Formula  Space group  Case  Theory  Remark  max. atomic spin moment m_s [μB]  experiment
Fe3Co2  R-3m  (0001) surface, 4.1 Å film  DFT (r2SCAN)  -  2.881  -
rutile MnF2  P42/mnm  -  PBEsol+U  not the ground state  4.732  ordered moment 5 μB (rutile, for Mn)
W2MoCrN4 (tungsten molybdenum chromium nitride)  Cm, no. 8  -  hybrid DFT (HSE06)  -  2.504  -
MnBi2Se2Te2  R3m, no. 160  -  rev-vdW-DF2  -  4.200  -
Co3Al2GeO8  Imm2, no. 44  -  HSE03  -  2.504  -
stibiocolumbite (SbNbO4)  -  Sn_Sb defect, 25% Sn  DFT (r2SCAN)  doubtful  0.109  -
intermetallic NiFe  -  (110) slab, about 9 Å thick ({100} on the underlying cubic axes), with Ru for the outermost Fe  PW91  -  2.756  -
PbO-type iron(II) telluride  -  2D slab, 1 layer  DFT (LDA)  -  1.758  -
As2FeAlO6  R3m, no. 160  -  DFT (PBE)  -  3.952  -
WO3  Pm-3m  neutral H interstitial, 32-atom cell  DFT (PBEsol)  doubtful  0.243  -
MgFeF4 (magnesium iron fluoride)  -  (100) slab, about 10 Å thick ({110} on the underlying tetragonal axes), with Cl for the outermost F  revPBE  -  3.703  -
Al4PAs3  Amm2  neutral Al vacancy (next to 4 As), 64-atom cell  DFT (r2SCAN)  -  0.250  -
Cs3RbBr2I2  R-3m  Te substituting for I, 1 in 8  DFT (PBEsol)  doubtful  0.706  -
BaThBr6 (barium thorium bromide)  Pmma, no. 51  neutral Ba_i defect, 32-atom cell  PBE0  -  0.314  -
Rb2CrF6  Fm-3m  -  DFT (PBE)  -  1.994  -
MnZnSe2 (manganese zinc selenide)  P3m1, no. 156  -  DFT (PBE)  -  4.274  -
matlockite-type samarium oxychloride  -  -  hybrid DFT (HSE06)  -  4.887  -
HfVO4  Cmmm  -  r2SCAN+D3(BJ)  -  0.819  -
AgCrSeTe(11-20)  R3m, no. 160  5.6 Å film  DFT (PBEsol)  -  3.437  -
TiTa2NbO8 (titanium tantalum niobium oxide)  Imm2, no. 44  (0 1 0) slab, 10.3 Å film  HSE03  doubtful  0.610  -
CsRbNi2Cl6 (cesium rubidium nickel chloride)  P-6m2, no. 187  -  DFT (LDA)  -  1.382  -
Ca2Ti2MnO8 (calcium titanium manganese oxide)  C2/m, no. 12  (1 1 0) slab, 5.2 Å film  DFT (PBEsol)  -  2.374  -
K6MnO4  P63mc  -  r2SCAN+rVV10  -  3.760  -
GaSe  -  neutral Ga vacancy in a sheet, 36-atom cell  DFT (PBEsol)  -  0.017  -
MnTe2 (manganese ditelluride)  Pa-3, no. 205  -  hybrid DFT (HSE06)  -  1.227  ordered moment 4.28 μB (for Mn, at 4 K)
MnNbO4 (manganese niobium oxide)  Cmmm, no. 65  -  DFT (PBE)  not the ground state  3.606  -
NaLiMn2O4 (sodium lithium manganese oxide)  Pmm2, no. 25  -  vdW-DF-C09  -  3.629  -
CdMnCl4 (cadmium manganese chloride)  P2/m, no. 10  -  DFT (LDA)  -  4.300  -
Ge3Si3N8  C2, no. 5  O_N defect (site 1 of 4), 6.25% O  DFT (LDA)  -  0.588  -
antifluorite K2O  Fm-3m  N substituting for O, 1 in 8  DFT (r2SCAN)  doubtful  0.643  -
H12CrN4Cl2I  C2/m  -  DFT (PBEsol)  -  2.842  -
H2CrO2  Cmc21, no. 36  2D slab, 2 layers  rVV10  not the ground state  2.973  -